Computed values

Q: What does diffusion Monte Carlo on cohesion (with LDA's fixed nodes) give for orthorhombic BaSF (Cmce, #64)?
A: The DMC cohesive energy is 4.81 eV atom⁻¹.

Q: What does HSE06 hybrid DFT give for monoclinic Ca4N2BrF (Pm, #6)?
A: The computed E_g^dir is 2.75 eV.

Task: estimate the r2SCAN meta-GGA result for a (0001)-oriented rhombohedral Y6VO12 surface (R-3, #148).
Answer: work function 6.20 eV

Task: estimate the r2SCAN+rVV10 result for monoclinic Ba5Bi2O2 (C2/m, #12).
Answer: B_0 30 GPa

Task: estimate the HSE06 hybrid DFT result for rhombohedral BaZr(BO3)2 (R-3c, #167).
Answer: computed band gap 6.15 eV

Task: estimate the spin-polarised G0W0@HSE06 (with PBEsol+U's spin-orbit coupling added) result for CaTi2O4-type Fe3O4 (start: HSE06).
Answer: fundamental gap from one-shot GW on top of HSE06 including spin–orbit effects 1.33 eV, conduction-band-edge exchange splitting ΔE_ex (G₀W₀/HSE06 + SOC) 0.00 eV and separation between the CBM and the lowest empty d state in spin-orbit-corrected one-shot GW starting from HSE06 0.00 eV

Q: What does HSE06 hybrid DFT give for rhombohedral SnTe?
A: The computed E_g^dir is 0.34 eV.
Experimentally, SnTe (Fm-3m) has a band gap of 0.2 eV.

Task: estimate the r2SCAN meta-GGA result for AcAs (Fm-3m).
Answer: atomic volume 33.4 Å³ per atom